Computed values

[vdW-DF2] rhombohedral ordered AlP0.5Sb0.5 (space group R3m), +2.25% uniaxial strain along [0001] (remark: without LO-TO splitting): maximum zone-center phonon frequency (no LO-TO splitting) = 388 1/cm
[SevenNet-0+D3(BJ) (machine-learned potential)] Mg2Si (space group Fm-3m), +2% biaxial strain in the (111) plane (remark: without LO-TO splitting): maximum zone-center phonon frequency (no LO-TO splitting) = 261 1/cm; vs measured: unstrained Mg2Si (Fm-3m): highest zone-centre phonon 266.9 cm⁻¹ (300 K, infrared-active TO mode)
[PET-MAD-S 1.6 (machine-learned potential)] orthorhombic As2SSc3 (space group Immm), -1% biaxial strain in the (100) plane (remark: without LO-TO splitting): maximum zone-center phonon frequency (no LO-TO splitting) = 280 1/cm
[HSE06] rhombohedral Ag6S6Te (space group R-3m) (remark: without LO-TO splitting): maximum zone-center phonon frequency (no LO-TO splitting) = 335 1/cm